DFT results

## AlB₄InN₆ (P3m1, trigonal)
PET-OMat-S (machine-learned potential) results
volume: 8.2 Å³ per atom

## AlMo (Cmmm, orthorhombic)
DFT (r2SCAN) results
volume: 15.1 Å³ per atom

## Al3P2As (P3m1), +1.5% biaxial strain in the (10-10) plane
DFT (PBEsol) results
volume: 21.7 Å³ per atom

## h-BN (P63/mmc), -1.5% uniaxial strain along [1-100]
rVV10 results
volume: 9.0 Å³ per atom
measured: unstrained BN (P63/mmc): volume 9.04 Å³/atom (diffraction)

## wurtzite GaN
DFT (r2SCAN) results
volume: 11.4 Å³ per atom
measured: volume 11.52 Å³/atom (diffraction)

## 1T-SnSe2 (P-3m1)
PBE+D3(BJ) results
volume: 25.5 Å³ per atom
measured: volume 25.73 Å³/atom (diffraction)

## C₂Lu₄SeTe (R3m, rhombohedral)
r2SCAN+D3(BJ) results
volume: 24.8 Å³ per atom

## beta-Ti3Au (Pm-3n), +1% biaxial strain in the (001) plane
EAM (force field) results
volume: 18.7 Å³ per atom
measured: unstrained Ti3Au (Pm-3n): volume 16.54 Å³/atom (diffraction)

## BiGeSbTe₄ (P2, monoclinic), +1.2% equibiaxial strain in (001)
DFT-LDA results
volume: 32.1 Å³ per atom

## SrNi2As2 (I4/mmm), -2.4% biaxial strain in the (001) plane
DFT (PBE) results
volume: 18.3 Å³ per atom

## Ga2AlN3 (Cm)
PET-OMAD-S (machine-learned potential) results
volume: 11.1 Å³ per atom

## InAlGaAs3 (Cm)
PET-MAD-S 1.6 (machine-learned potential) results
volume: 24.7 Å³ per atom

## AsPRu (Pmn2₁, orthorhombic)
PET-MAD-S 1.6+D3(BJ) (machine-learned potential) results
volume: 15.5 Å³ per atom

## α-Sn
PET-MAD-S 1.6 (machine-learned potential) results
volume: 35.6 Å³ per atom
measured: volume 34.19 Å³/atom (diffraction)

## scheelite-type GeO₄Zr, +2.4% equibiaxial strain in (110)
DFT (PBEsol) results
volume: 10.7 Å³ per atom
measured: unstrained GeO4Zr (I41/a): volume 10.41 Å³/atom (diffraction)

## CoFeN₂ (P4̄m2, tetragonal)
PET-OMat-S (machine-learned potential) results
volume: 9.5 Å³ per atom